Relaxed structures from a DFT study of Cu on Hf's site in HfSiO4 (I41/amd)

They can include metastable forms and reference structures, such as a clean host or a free molecule. Learned potentials proposed many of the starting structures, and made any amorphous part.

A periodic cell (CuHf41O168Si42, atomic moments summing to 2.8 μB), relaxed in r2SCAN:
252
Lattice="-13.1625 0 5.9708 -6.5812 -13.1625 0 3.2906 3.2906 14.927" pbc="T T T"
O -4.563 -8.226 0.359
Si -3.29 -4.938 0.743
O -6.579 -10.265 1.1
O -6.58 -12.704 1.172
O -9.87 -12.731 1.826
O -3.285 -6.15 1.827
O -3.291 -3.72 1.822
Si -6.58 -11.442 2.22
Si -6.582 -5.007 2.219
Hf -3.29 -1.644 2.236
O -5.366 -1.647 2.648
O -1.215 -1.64 2.649
O -7.873 -8.232 2.842
O -5.289 -8.232 2.84
O -11.947 -11.517 3.32
O -7.792 -11.476 3.317
O -7.794 -4.974 3.315
O -5.371 -4.975 3.314
Hf -9.867 -11.516 3.73
Hf -9.869 -4.935 3.731
Hf -3.296 -4.934 3.723
Si -6.581 -1.647 3.728
Si -6.58 -8.226 3.789
O -9.869 -2.861 4.143
O -3.292 -2.86 4.14
O -3.287 -0.428 4.141
O -9.894 -9.444 4.154
O -9.898 -7.005 4.155
O -3.271 -7.005 4.152
O -13.165 -9.439 4.809
O -13.166 -7.011 4.809
O -6.582 -2.863 4.805
O -6.582 -0.43 4.808
O 0.001 -0.426 4.808
O -6.583 -9.443 4.865
O -6.583 -7.009 4.863
Hf -13.161 -11.516 5.222
Hf -6.581 -11.521 5.23
Si -9.883 -8.224 5.232
Hf -13.162 -4.929 5.222
Hf -6.584 -4.932 5.223
Si -9.872 -1.645 5.223
Si -3.289 -1.644 5.22
O -17.66 -11.525 5.629
O -15.234 -11.513 5.635
O -11.088 -11.515 5.639
O -8.654 -11.516 5.637
O -11.091 -4.933 5.638
O -8.657 -4.935 5.635
O -4.509 -4.934 5.629
O -2.071 -4.933 5.63
O -15.285 -8.226 6.294
O -11.099 -8.226 6.312
O -8.663 -8.225 6.309
O -4.512 -8.226 6.307
O -11.087 -1.642 6.304
O -8.655 -1.644 6.302
O -4.506 -1.643 6.3
O -2.073 -1.644 6.3
Si -16.451 -11.514 6.716
Si -9.871 -11.514 6.717
Hf -13.181 -8.223 6.708
Hf -6.588 -8.225 6.75
Si -9.873 -4.936 6.715
Si -3.29 -4.936 6.702
Hf -13.162 -1.63 6.721
Hf -6.581 -1.642 6.713
O -13.168 -10.296 7.128
O -6.583 -10.304 7.149
O -13.169 -6.149 7.126
O -6.589 -6.147 7.14
O -13.163 -3.713 7.128
O -6.587 -3.712 7.125
O -6.58 0.433 7.128
O 0.001 0.423 7.135
O -16.447 -10.302 7.8
O -9.871 -10.299 7.8
O -9.874 -6.151 7.797
O -3.291 -6.151 7.784
O -9.873 -3.72 7.795
O -3.289 -3.72 7.784
O -9.872 0.431 7.796
O -3.289 0.431 7.796
Si -13.165 -11.514 8.208
Hf -16.467 -8.226 8.195
Hf -9.881 -8.226 8.215
Hf -3.291 -8.231 8.212
Si -13.165 -4.931 8.205
Si -6.588 -4.926 8.206
Hf -9.87 -1.643 8.207
Hf -3.289 -1.64 8.205
Si -0.001 1.638 8.217
O -14.386 -8.227 8.607
O -11.956 -8.225 8.621
O -7.804 -8.226 8.634
O -5.366 -8.224 8.632
O -11.946 -1.641 8.619
O -7.796 -1.642 8.62
O -5.364 -1.644 8.619
O -1.213 -1.649 8.618
O -18.533 -11.476 9.29
O -14.379 -11.517 9.29
O -11.947 -11.513 9.288
O -14.378 -4.932 9.286
O -11.948 -4.936 9.286
O -7.802 -4.928 9.289
O -5.367 -4.928 9.274
O -1.218 1.638 9.296
O 1.216 1.638 9.297
Hf -16.458 -11.516 9.699
Si -13.175 -8.227 9.696
Si -6.585 -8.226 9.711
Hf -9.874 -4.934 9.7
Hf -3.286 -4.934 9.662
Si -13.161 -1.641 9.699
Si -6.58 -1.643 9.7
Si 0.002 -1.647 9.7
Hf -3.291 1.644 9.706
O -16.438 -9.444 10.122
O -9.877 -9.442 10.118
O -9.876 -7.01 10.117
O -3.288 -7.008 10.107
O -9.872 -2.861 10.113
O -3.288 -2.863 10.103
O -9.874 -0.428 10.114
O -3.291 -0.432 10.113
O -13.172 -9.442 10.779
O -6.582 -9.445 10.786
O -13.172 -7.011 10.776
O -6.585 -7.006 10.784
O -13.16 -2.858 10.777
O -6.583 -2.861 10.777
O -6.579 -0.427 10.78
O 0 -0.432 10.78
Si -16.456 -8.224 11.2
Si -9.872 -8.226 11.197
Si -3.289 -8.222 11.195
Hf -13.161 -4.935 11.188
Hf -6.587 -4.933 11.186
Si -9.869 -1.645 11.193
Si -3.289 -1.65 11.191
Hf -6.583 1.644 11.195
Hf -0.001 1.643 11.199
O -17.671 -11.517 11.608
O -15.238 -11.516 11.61
O -11.083 -4.937 11.607
O -8.65 -4.936 11.609
O -4.506 -4.935 11.556
O -2.064 -4.936 11.553
O -4.508 1.64 11.61
O -2.077 1.64 11.612
O 2.075 1.652 11.613
O -15.241 -8.227 12.281
O -11.088 -8.227 12.276
O -8.655 -8.225 12.276
O -4.507 -8.222 12.272
O -11.085 -1.646 12.274
O -8.653 -1.647 12.273
O -4.507 -1.65 12.27
O -2.072 -1.649 12.27
Si -3.284 -4.935 12.606
Hf -13.161 -8.227 12.685
Hf -6.577 -8.226 12.69
Si -9.865 -4.938 12.687
Hf -13.159 -1.647 12.685
Hf -6.577 -1.645 12.686
Hf -0.002 -1.647 12.685
Si -9.874 1.646 12.689
Si -3.293 1.638 12.693
O -13.163 -10.301 13.101
O -6.583 -10.303 13.101
O -13.15 -6.154 13.091
O -6.54 -6.147 13.099
O -13.148 -3.72 13.091
O -6.54 -3.722 13.097
O -6.585 0.43 13.099
O 0.002 0.429 13.1
O -3.285 -6.163 13.671
O -3.285 -3.709 13.672
O -16.457 -10.301 13.77
O -9.873 -10.306 13.77
O -9.858 -6.152 13.768
O -9.858 -3.723 13.768
O -9.872 0.429 13.769
O -3.292 0.424 13.778
Hf -9.87 -8.233 14.18
Hf -3.288 -8.224 14.205
Si -13.143 -4.937 14.169
Si -6.508 -4.935 14.187
Hf -9.869 -1.645 14.178
Hf -3.289 -1.649 14.202
Si -6.583 1.645 14.181
Si 0 1.644 14.181
O -14.378 -8.225 14.593
O -11.945 -8.227 14.591
O -7.797 -8.223 14.593
O -5.37 -8.234 14.587
O -11.943 -1.648 14.591
O -7.797 -1.649 14.591
O -5.37 -1.638 14.587
O -1.21 -1.639 14.585
O -14.364 -4.937 15.238
O -11.927 -4.938 15.252
O -7.743 -4.936 15.254
O -5.301 -4.935 15.29
Cu -3.284 -4.942 15.275
O -7.799 1.645 15.261
O -5.366 1.642 15.26
O -1.217 1.643 15.261
O 1.216 1.648 15.261
Si -13.16 -8.227 15.671
Si -6.58 -8.223 15.673
Hf -9.848 -4.938 15.664
Si -6.581 -1.647 15.672
Hf -9.873 1.645 15.678
Hf -3.291 1.631 15.676
O -3.29 -2.899 16.031
O -16.451 -9.44 16.087
O -9.87 -9.448 16.086
O -9.864 -7.012 16.084
O -9.864 -2.864 16.083
O -3.291 -0.458 16.096
O -9.871 -0.43 16.085
O -13.156 -7.009 16.748
O -13.156 -2.865 16.747
O -13.163 -9.443 16.751
O -6.587 -7.011 16.757
O -6.588 -2.859 16.757
O -6.582 -0.43 16.752
Si -9.869 -8.229 17.164
Hf -13.144 -4.937 17.152
Hf -6.568 -4.934 17.157
Si -9.87 -1.648 17.164
Hf -6.582 1.645 17.166
O -11.08 -4.936 17.573
O -8.651 -4.936 17.567
O -4.506 1.642 17.574
O -8.656 1.651 17.582
O -15.233 -8.223 18.242
O -11.087 -8.223 18.243
O -11.088 -1.649 18.242
O -8.657 -1.643 18.246
Hf -13.164 -8.227 18.658
Si -9.866 -4.935 18.653
Si -9.872 1.653 18.664
O -13.195 -6.148 19.064
O -13.195 -3.724 19.063
O -6.578 2.86 19.068
O -9.873 0.435 19.74
O -9.871 2.866 19.751
Si -13.227 -4.936 20.152
O -11.946 -1.649 20.56

A periodic cell (CuHf15O64Si16, charge -1, atomic moments summing to 1.9 μB), relaxed in r2SCAN with forces of up to 0.15 eV/Å left:
96
Lattice="6.5812 -6.5812 5.9708 6.5812 6.5812 5.9708 -6.5812 -6.5812 5.9708" pbc="T T T"
O -1.238 -1.646 2.678
O 1.2 -1.645 2.668
Si -0.016 -1.649 3.747
Hf 3.285 1.653 3.744
O 3.283 -2.868 4.161
O 3.304 -0.438 4.165
O -0.011 -2.871 4.816
O -0.012 -0.433 4.826
Hf -0.018 -4.947 5.234
Si 3.305 -1.655 5.247
O 4.479 1.645 5.646
O -4.52 -4.953 5.65
O -2.091 -4.935 5.655
O 2.055 -4.943 5.652
O 4.487 -4.932 5.654
O 2.051 1.64 5.655
O 2.071 -1.647 6.313
O 4.49 -1.67 6.37
Si -3.31 -4.942 6.734
Si 3.273 -4.94 6.732
Hf -0.031 -1.649 6.733
Si 3.272 1.639 6.73
Hf 6.565 4.919 6.732
Cu 6.431 -1.766 6.753
O -0.015 -3.72 7.123
O 6.555 -3.72 7.101
O 6.544 0.388 7.084
O -0.016 -6.152 7.166
O 6.563 -6.142 7.154
O 6.566 2.837 7.17
O -3.309 -6.163 7.809
O 3.273 -6.159 7.81
O -3.308 -3.734 7.817
O 3.274 -3.728 7.815
O 3.265 0.428 7.814
O 3.278 2.854 7.813
Hf -3.302 -8.233 8.223
Hf 3.265 -8.233 8.235
Si -0.017 -4.918 8.227
Si 6.56 -4.908 8.22
Hf 3.289 -1.651 8.222
Si 6.559 1.569 8.201
O -1.236 -8.262 8.613
O 1.197 -8.259 8.608
O -1.225 -1.654 8.625
O 1.205 -1.653 8.642
O 5.369 -1.653 8.683
O 7.904 -1.652 8.834
O -1.247 -4.877 9.281
O 1.214 -4.871 9.281
O 5.344 -4.926 9.302
O 7.776 -4.916 9.304
O 5.347 1.609 9.301
O 7.775 1.592 9.298
Si -0.017 -8.192 9.703
Hf 3.262 -4.944 9.72
Si -0.019 -1.65 9.72
Si 6.605 -1.649 9.74
Hf 3.275 1.644 9.72
Hf 9.853 1.629 9.714
O 3.243 -9.447 10.138
O 3.226 -7.021 10.138
O 3.29 -2.863 10.13
O 3.279 -0.433 10.131
O 9.913 -2.877 10.153
O 9.924 -0.417 10.157
O -0.027 -6.889 10.601
O -0.023 -9.429 10.755
O -0.022 -2.858 10.813
O 6.536 -2.869 10.824
O -0.022 -0.426 10.798
O 6.536 -0.434 10.832
Hf -0.016 -11.497 11.214
Si 3.204 -8.235 11.238
Hf -0.019 -4.982 11.216
Hf 6.561 -4.935 11.212
Si 3.274 -1.649 11.21
Si 9.876 -1.649 11.211
O 2.065 -4.926 11.618
O 4.491 -4.949 11.626
O 4.477 -8.228 12.266
O 11.075 -1.652 12.314
O 2.054 -1.65 12.284
O 4.483 -1.647 12.294
O 8.643 -1.649 12.273
O 2.025 -8.245 12.354
Si 3.272 -4.941 12.704
Hf 6.562 -1.652 12.706
O 6.564 -6.159 13.123
O 6.565 -3.734 13.114
O 3.288 -6.147 13.79
O 3.265 -3.721 13.78
Hf 3.235 -8.233 14.184
Si 6.564 -4.941 14.199
O 5.349 -4.926 15.278
O 7.783 -4.937 15.274

A periodic cell (CuHf15O64Si16, charge +1, net moment 2 μB), relaxed in HSE06 with forces of up to 0.14 eV/Å left:
96
Lattice="6.5812 -6.5812 5.9708 6.5812 6.5812 5.9708 -6.5812 -6.5812 5.9708" pbc="T T T"
O -1.194 -1.671 2.65
O 1.229 -1.647 2.683
Si -0.001 -1.653 3.738
Hf 3.285 1.625 3.747
O 3.354 -2.845 4.153
O 3.325 -0.436 4.174
O -0.035 -2.845 4.844
O -0.041 -0.455 4.83
Hf -0.008 -4.936 5.224
Si 3.377 -1.649 5.252
O 2.068 -4.882 5.632
O 4.491 -4.937 5.626
O 2.087 1.636 5.648
O 4.515 1.629 5.637
O -4.509 -4.908 5.651
O -2.086 -4.909 5.653
O 2.116 -1.658 6.3
O 4.559 -1.623 6.364
Si -3.3 -4.909 6.732
Si 3.286 -4.912 6.704
Hf 0.074 -1.657 6.701
Si 3.306 1.634 6.721
Hf 6.618 4.951 6.742
O 0.038 -6.141 7.119
O 6.566 -3.644 7.13
Cu 6.4 -1.667 7.133
O 6.511 0.374 7.103
O 6.593 2.818 7.129
O 6.584 -6.105 7.153
O -0.043 -3.714 7.158
O -3.287 -6.132 7.807
O 3.287 -6.133 7.76
O -3.319 -3.704 7.829
O 3.297 -3.707 7.796
O 3.293 0.427 7.802
O 3.324 2.852 7.788
Hf -3.265 -8.214 8.235
Hf 3.325 -8.22 8.156
Si 0.01 -4.948 8.216
Si 6.584 -4.868 8.209
Hf 3.289 -1.632 8.222
Si 6.56 1.584 8.201
O 1.247 -8.333 8.531
O 1.229 -1.656 8.616
O 7.807 -1.653 8.576
O -1.172 -1.646 8.602
O -1.168 -8.088 8.663
O 5.37 -1.66 8.743
O -1.175 -5.032 9.331
O 1.224 -4.908 9.288
O 5.378 -4.89 9.299
O 7.792 -4.921 9.3
O 5.359 1.626 9.299
O 7.776 1.624 9.282
Si 0.076 -8.404 9.631
Hf 3.305 -4.897 9.683
Si 0.031 -1.653 9.709
Si 6.661 -1.653 9.743
Hf 3.27 1.649 9.707
Hf 9.868 1.664 9.704
O 3.307 -6.975 10.017
O 3.167 -9.413 10.095
O 9.928 -2.859 10.147
O 3.304 -2.838 10.134
O 3.304 -0.425 10.136
O 9.892 -0.435 10.142
O -0.092 -9.625 10.575
O 0.566 -7.163 10.731
O 0.015 -2.871 10.783
O 6.654 -2.861 10.804
O 0.025 -0.463 10.8
O 6.645 -0.435 10.788
Si 3.069 -8.145 11.07
Hf -0.016 -11.526 11.193
Hf 0.022 -4.899 11.222
Hf 6.579 -4.946 11.203
Si 3.313 -1.632 11.218
Si 9.916 -1.644 11.219
O 4.501 -4.958 11.62
O 2.086 -4.928 11.614
O 1.444 -7.839 11.669
O 4.039 -8.215 12.329
O 2.103 -1.642 12.298
O 4.531 -1.639 12.291
O 8.693 -1.645 12.259
O 11.128 -1.641 12.281
Si 3.291 -4.944 12.702
Hf 6.611 -1.647 12.686
O 6.583 -6.183 13.079
O 6.543 -3.746 13.123
O 3.22 -6.16 13.78
O 3.314 -3.722 13.776
Si 6.567 -4.984 14.179
Hf 3.365 -8.215 14.309
O 5.339 -5.069 15.225
O 7.795 -5.014 15.234

A periodic cell (CuHf15O64Si16, net moment 3 μB), relaxed in HSE06 with forces of up to 0.14 eV/Å left:
96
Lattice="6.5812 -6.5812 5.9708 6.5812 6.5812 5.9708 -6.5812 -6.5812 5.9708" pbc="T T T"
O -1.211 -1.646 2.66
O 1.212 -1.646 2.66
Si 0 -1.647 3.734
Hf 3.29 1.643 3.733
O 3.325 -2.855 4.15
O 3.325 -0.437 4.151
O 0 -2.854 4.815
O 0 -0.439 4.814
Hf 0.001 -4.931 5.228
Si 3.36 -1.646 5.235
O 4.495 -4.95 5.639
O -4.494 -4.95 5.639
O -2.075 -4.934 5.64
O 2.076 -4.935 5.641
O 2.076 1.642 5.64
O 4.495 1.659 5.639
Cu 6.581 -1.65 6.309
O 2.126 -1.646 6.301
O 4.577 -1.647 6.322
Si -3.288 -4.937 6.718
Si 3.289 -4.938 6.718
Hf 0.002 -1.646 6.714
Si 3.288 1.645 6.718
Hf 6.581 4.935 6.726
O 0 -6.143 7.148
O 6.582 -6.129 7.145
O 0 -3.716 7.138
O 6.582 -3.692 7.077
O 6.582 0.4 7.079
O 6.582 2.837 7.145
O -3.293 -6.15 7.795
O 3.293 -6.151 7.796
O -3.282 -3.727 7.795
O 3.283 -3.727 7.795
O 3.284 0.434 7.794
O 3.292 2.859 7.795
Hf -3.301 -8.228 8.211
Hf 3.301 -8.228 8.208
Si 0 -4.928 8.219
Si 6.581 -4.867 8.188
Hf 3.296 -1.646 8.192
Si 6.581 1.576 8.189
O -1.217 -8.227 8.594
O 1.218 -8.227 8.595
O -1.21 -1.647 8.618
O 1.212 -1.647 8.618
O 7.846 -1.65 8.798
O 5.317 -1.65 8.796
O -1.211 -4.935 9.294
O 1.211 -4.936 9.295
O 5.375 -4.904 9.285
O 7.788 -4.903 9.284
O 5.374 1.613 9.285
O 7.789 1.613 9.285
Si 0 -8.227 9.638
Hf 3.292 -4.938 9.702
Si 0.001 -1.647 9.704
Hf 3.291 1.645 9.701
Hf 9.872 1.645 9.704
Si 6.579 -1.647 9.772
O 3.257 -9.436 10.122
O 3.256 -7.019 10.122
O 3.276 -2.857 10.116
O 9.886 -2.857 10.115
O 3.274 -0.434 10.116
O 9.888 -0.434 10.116
O 0 -9.441 10.711
O 0 -7.015 10.713
O 0.001 -2.855 10.787
O 6.581 -2.859 10.83
O 0.001 -0.439 10.787
O 6.581 -0.433 10.829
Hf 0 -11.527 11.225
Si 3.222 -8.228 11.207
Hf 0 -4.93 11.227
Hf 6.582 -4.943 11.2
Si 3.283 -1.645 11.193
Si 9.88 -1.645 11.193
O 2.087 -4.923 11.609
O 4.506 -4.939 11.61
O 2.004 -8.228 12.294
O 4.457 -8.227 12.272
O 2.074 -1.647 12.276
O 4.497 -1.645 12.264
O 8.666 -1.645 12.263
O 11.089 -1.647 12.275
Si 3.294 -4.936 12.688
Hf 6.582 -1.646 12.695
O 6.581 -6.158 13.11
O 6.581 -3.73 13.119
O 3.298 -6.147 13.765
O 3.289 -3.723 13.766
Hf 3.289 -8.227 14.164
Si 6.582 -4.945 14.19
O 5.37 -4.938 15.265
O 7.793 -4.938 15.266

A periodic cell (CuHf15O64Si16, charge -1, net moment 2 μB), relaxed in HSE06 with forces of up to 0.21 eV/Å left:
96
Lattice="6.5812 -6.5812 5.9708 6.5812 6.5812 5.9708 -6.5812 -6.5812 5.9708" pbc="T T T"
O -1.212 -1.646 2.669
O 1.212 -1.646 2.67
Si 0 -1.646 3.748
Hf 3.292 1.652 3.731
O 3.321 -2.857 4.145
O 3.322 -0.435 4.145
O 0 -2.862 4.817
O 0 -0.43 4.818
Hf -0.001 -4.953 5.22
Si 3.354 -1.646 5.236
O -4.499 -4.936 5.644
O -2.075 -4.931 5.642
O 2.076 -4.932 5.641
O 4.499 -4.936 5.643
O 2.076 1.639 5.641
O 4.499 1.644 5.643
Cu 6.582 -1.65 6.324
O 2.12 -1.646 6.292
O 4.58 -1.647 6.307
Si -3.289 -4.934 6.72
Si 3.289 -4.934 6.72
Hf 0 -1.646 6.738
Si 3.289 1.642 6.72
Hf 6.583 4.935 6.731
O 0.001 -6.151 7.141
O 0.001 -3.726 7.137
O 6.581 -3.698 7.07
O 6.581 0.406 7.071
O 6.581 -6.133 7.151
O 6.581 2.842 7.151
O -3.293 -6.152 7.792
O 3.293 -6.152 7.793
O -3.281 -3.729 7.801
O 3.282 -3.73 7.801
O 3.282 0.437 7.802
O 3.293 2.859 7.793
Hf -3.298 -8.227 8.206
Hf 3.298 -8.227 8.209
Si 0 -4.937 8.216
Si 6.582 -4.865 8.188
Hf 3.36 -1.646 8.221
Si 6.582 1.573 8.188
O -1.217 -8.228 8.587
O 1.217 -8.228 8.586
O -1.215 -1.647 8.621
O 1.216 -1.646 8.621
O 5.277 -1.647 8.791
O 7.887 -1.647 8.792
O -1.211 -4.948 9.294
O 1.212 -4.948 9.293
O 5.371 -4.906 9.28
O 7.792 -4.906 9.281
O 5.371 1.615 9.281
O 7.792 1.614 9.281
Si 0 -8.227 9.632
Hf 3.29 -4.929 9.706
Si 0 -1.647 9.698
Si 6.582 -1.646 9.693
Hf 3.29 1.637 9.706
Hf 9.873 1.637 9.703
O 3.261 -9.439 10.115
O 3.26 -7.016 10.116
O 3.235 -2.873 10.143
O 9.929 -2.873 10.143
O 3.235 -0.419 10.143
O 9.929 -0.419 10.143
O 0 -9.439 10.712
O 0 -7.018 10.713
O 0 -2.857 10.791
O 6.582 -2.858 10.808
O 0 -0.436 10.791
O 6.582 -0.434 10.808
Hf 0.001 -11.526 11.228
Si 3.228 -8.228 11.206
Hf 0.002 -4.931 11.229
Hf 6.58 -4.921 11.19
Si 3.269 -1.646 11.195
Si 9.894 -1.646 11.196
O 2.083 -4.937 11.614
O 4.506 -4.943 11.613
O 2.001 -8.228 12.277
O 4.462 -8.227 12.262
O 2.067 -1.646 12.292
O 4.489 -1.646 12.263
O 8.674 -1.646 12.264
O 11.096 -1.646 12.293
Hf 6.581 -1.646 12.642
Si 3.293 -4.939 12.691
O 6.582 -6.147 13.108
O 6.582 -3.723 13.111
O 3.299 -6.145 13.772
O 3.289 -3.721 13.764
Hf 3.222 -8.228 14.189
Si 6.582 -4.937 14.187
O 5.37 -4.925 15.265
O 7.793 -4.925 15.264

A periodic cell (CuHf15O64Si16, charge -2, net moment 1 μB), relaxed in HSE06 with forces of up to 0.10 eV/Å left:
96
Lattice="6.5812 -6.5812 5.9708 6.5812 6.5812 5.9708 -6.5812 -6.5812 5.9708" pbc="T T T"
O -1.219 -1.647 2.668
O 1.22 -1.647 2.669
Si 0 -1.646 3.734
Hf 3.295 1.649 3.73
O 3.325 -2.856 4.153
O 3.325 -0.437 4.153
O 0 -2.864 4.802
O 0 -0.429 4.802
Hf -0.001 -4.949 5.218
Si 3.352 -1.646 5.251
O -4.495 -4.942 5.636
O -2.076 -4.933 5.644
O 2.077 -4.933 5.643
O 4.496 -4.942 5.635
O 2.077 1.64 5.643
O 4.496 1.649 5.635
O 2.092 -1.646 6.282
O 4.538 -1.646 6.349
Cu 6.582 -1.646 6.645
Si -3.293 -4.935 6.718
Si 3.293 -4.935 6.717
Hf -0.001 -1.646 6.719
Si 3.293 1.643 6.717
Hf 6.583 4.935 6.716
O 0.001 -6.139 7.142
O 0.001 -3.722 7.118
O 6.581 -3.714 7.081
O 6.581 0.422 7.081
O 6.581 -6.152 7.157
O 6.581 2.859 7.157
O -3.294 -6.152 7.791
O 3.295 -6.151 7.791
O -3.29 -3.731 7.799
O 3.29 -3.732 7.799
O 3.29 0.439 7.799
O 3.295 2.859 7.791
Hf -3.28 -8.228 8.213
Hf 3.281 -8.228 8.216
Si 0 -4.921 8.212
Si 6.582 -4.888 8.184
Hf 3.353 -1.646 8.204
Si 6.582 1.595 8.184
O -1.214 -8.228 8.577
O 1.214 -8.228 8.576
O -1.213 -1.646 8.616
O 1.213 -1.646 8.615
O 5.282 -1.646 8.806
O 7.882 -1.647 8.807
O -1.225 -4.893 9.266
O 1.226 -4.893 9.265
O 5.372 -4.911 9.283
O 7.791 -4.911 9.284
O 5.372 1.619 9.283
O 7.791 1.619 9.284
Si 0 -8.228 9.675
Hf 3.287 -4.932 9.704
Si 0.001 -1.646 9.7
Si 6.582 -1.646 9.719
Hf 3.287 1.64 9.704
Hf 9.876 1.64 9.701
O 3.257 -9.438 10.124
O 3.257 -7.017 10.123
O 3.243 -2.873 10.139
O 9.921 -2.872 10.14
O 3.243 -0.42 10.139
O 9.921 -0.42 10.14
O 0 -9.521 10.603
O 0 -6.934 10.603
O 0 -2.859 10.786
O 6.582 -2.861 10.823
O 0 -0.434 10.787
O 6.582 -0.432 10.823
Hf 0.001 -11.464 11.206
Si 3.23 -8.227 11.221
Hf 0.001 -4.991 11.206
Hf 6.581 -4.925 11.189
Si 3.274 -1.646 11.193
Si 9.889 -1.646 11.193
O 2.086 -4.932 11.606
O 4.505 -4.941 11.615
O 2.044 -8.227 12.318
O 4.49 -8.227 12.252
O 2.075 -1.646 12.288
O 4.493 -1.646 12.26
O 8.671 -1.646 12.261
O 11.087 -1.646 12.289
Si 3.288 -4.939 12.689
Hf 6.581 -1.646 12.682
O 6.582 -6.152 13.088
O 6.582 -3.735 13.113
O 3.291 -6.142 13.769
O 3.287 -3.722 13.762
Hf 3.229 -8.227 14.172
Si 6.582 -4.952 14.183
O 5.356 -4.98 15.237
O 7.808 -4.98 15.236

A periodic cell (CuHf15O64Si16, charge -3), relaxed in HSE06:
96
Lattice="6.5812 -6.5812 5.9708 6.5812 6.5812 5.9708 -6.5812 -6.5812 5.9708" pbc="T T T"
O -1.223 -1.646 2.671
O 1.224 -1.646 2.672
Si 0 -1.646 3.731
Hf 3.298 1.651 3.73
O 3.294 -2.857 4.138
O 3.294 -0.436 4.138
O 0 -2.87 4.79
O 0 -0.423 4.791
Hf 0 -4.944 5.222
Si 3.285 -1.647 5.236
O -4.49 -4.942 5.631
O -2.074 -4.931 5.649
O 2.075 -4.931 5.649
O 4.491 -4.942 5.631
O 2.075 1.638 5.649
O 4.491 1.649 5.631
O 2.015 -1.646 6.249
O 4.423 -1.647 6.347
Si -3.293 -4.934 6.717
Si 3.294 -4.934 6.716
Hf 0 -1.646 6.726
Cu 6.582 -1.64 6.714
Si 3.294 1.641 6.716
Hf 6.582 4.935 6.707
O 0.001 -6.141 7.147
O 6.582 -3.804 7.086
O 0.001 -3.728 7.118
O 6.582 0.512 7.086
O 6.581 -6.213 7.184
O 6.582 2.921 7.184
O -3.296 -6.153 7.784
O 3.297 -6.153 7.784
O -3.285 -3.737 7.802
O 3.286 -3.737 7.802
O 3.286 0.444 7.802
O 3.297 2.86 7.784
Hf -3.283 -8.228 8.209
Hf 3.284 -8.228 8.211
Si 0 -4.923 8.218
Si 6.582 -4.942 8.197
Hf 3.365 -1.647 8.178
Si 6.582 1.651 8.197
O -1.217 -8.228 8.577
O 1.217 -8.228 8.577
O -1.216 -1.646 8.62
O 1.217 -1.646 8.62
O 5.253 -1.647 8.853
O 7.91 -1.647 8.854
O -1.234 -4.885 9.257
O 1.234 -4.885 9.257
O 5.37 -4.933 9.295
O 7.793 -4.933 9.295
O 5.37 1.641 9.294
O 7.793 1.641 9.295
Si 0 -8.227 9.686
Hf 3.285 -4.93 9.703
Si 0 -1.646 9.702
Si 6.581 -1.647 9.718
Hf 3.284 1.638 9.703
Hf 9.879 1.638 9.701
O 3.287 -9.439 10.108
O 3.287 -7.016 10.109
O 3.239 -2.88 10.147
O 9.924 -2.88 10.147
O 3.239 -0.412 10.146
O 9.924 -0.412 10.146
O 0 -9.556 10.551
O 0 -6.899 10.55
O 0 -2.862 10.783
O 6.582 -2.864 10.827
O 0 -0.43 10.784
O 6.581 -0.429 10.826
Hf 0.001 -11.444 11.227
Si 3.297 -8.228 11.206
Hf 0.001 -5.009 11.226
Hf 6.581 -4.93 11.193
Si 3.278 -1.646 11.185
Si 9.886 -1.646 11.186
O 2.091 -4.932 11.602
O 4.507 -4.943 11.62
O 4.567 -8.228 12.219
O 2.158 -8.228 12.317
O 2.082 -1.646 12.285
O 4.495 -1.646 12.256
O 8.668 -1.646 12.256
O 11.081 -1.646 12.286
Si 3.288 -4.94 12.687
Hf 6.581 -1.646 12.687
O 6.582 -6.145 13.089
O 6.582 -3.732 13.118
O 3.296 -6.137 13.772
O 3.285 -3.72 13.754
Hf 3.218 -8.228 14.147
Si 6.582 -4.95 14.189
O 5.347 -4.988 15.228
O 7.816 -4.988 15.228
